At the MACE-MPA-0 (machine-learned potential) level, LaAg2GaS4 (I-4) shows a VRH shear modulus G of 6.46 GPa, a VRH-averaged elastic modulus E of 18.52 GPa, a C11 of 50.50 GPa, a C12 of 41.21 GPa, a C13 of 43.59 GPa and a C33 of 56.92 GPa. According to DFT-r2SCAN, MgHfZn (I4mm) has a mean atomic volume of 18.9 A^3/atom. According to rVV10, ZnSb2S (R3m, no. 160) (remark: doubtful: it relaxed to a cell whose proportions differ from the given one's by over 8%) has a mean atomic volume of 28.6 A^3/atom. At the PBEsol+D4 level, AlAs (under biaxial strain of +2% in the (111) plane, other dimensions fixed) (remark: without LO-TO splitting) shows a top zone-centre optical mode of 347 cm^-1. In the lab, unstrained AlAs (zinc blende, F-43m) shows a highest zone-centre phonon of 363 cm⁻¹ (Raman). At the DFT-HSE06 level, Sn3S5Te (P31m, no. 157) shows a calculated E_gap of 1.65 eV. At the SCAN+rVV10 level, CaLu2Au3 (P4/mmm) shows a ΔEf of -1.06 eV/atom. At the DFT-HSE06 level, AlGaSc2N4 (P4/mmm, no. 123) (pressure: 1.5 GPa) shows a lattice parameter a of 3.061 Å, a cell parameter along the c axis of 8.689 Å, a calculated density of 4.947 g/cc, a mean distance to the closest neighbouring atom of 2.133 Å, a shortest Sc–neighbor distance in the first coordination shell of 2.143 Å and a d_max from Sc to its first coordination shell of 2.201 Å. At the PET-MAD-S 1.6 (machine-learned potential) level, Cu2GeSSe2 (Imm2, no. 44) (remark: without LO-TO splitting) shows a top zone-centre optical mode of 299 cm^-1. At the DFT-PBEsol level, wurtzite AlP (P6_3mc, no. 186) shows a C44 of 36.15 GPa, a highest zone-center phonon frequency of the computed cell of 434.1 cm^-1, a ν (Hill average) of 0.282, a longitudinal sound velocity vl (polycrystalline) of 7.872 km/s, a polycrystalline shear wave velocity of 4.337 km/s and a Debye temperature ΘD from the average sound velocity of 526.4 K. Experimentally, AlP (F-43m) has a Debye temperature of 687 K (300 K). According to DFT-r2SCAN, PtK2S2 (Immm, no. 71) (+2% (010) biaxial strain) has a mean atomic volume of 24.8 A^3/atom. Experimentally, unstrained PtK2S2 (Immm) has a volume of 23.82 Å³/atom (diffraction). At the DFT-r2SCAN level, MgYAuGa (F-43m) (+1% uniaxial strain along [110]) shows a lowest zone-center optical phonon frequency (negative if imaginary) of 80.80 cm^-1. According to HSE06+D3(BJ), BeS (P-3m1) has a calculated minimum direct band gap of 5.778 eV. At the DFT-r2SCAN level, rock-salt CaSe (Fm-3m) (+1.5% uniaxial strain along [111]) shows a mean atomic volume of 26.4 A^3/atom. According to MACE-MPA-0 (machine-learned potential), Ti2Se (P6_3/mmc, no. 194) (in the unit cell of Ti2S) has a lowest zone-center optical phonon frequency (negative if imaginary) of 88.00 cm^-1. At the SevenNet-0 (machine-learned potential) level, AlCuSeS (Cc, no. 9) shows a bulk modulus of 68 GPa. At the rVV10 level, PSCl (P3m1, no. 156) shows a calculated E_gap of 1.11 eV.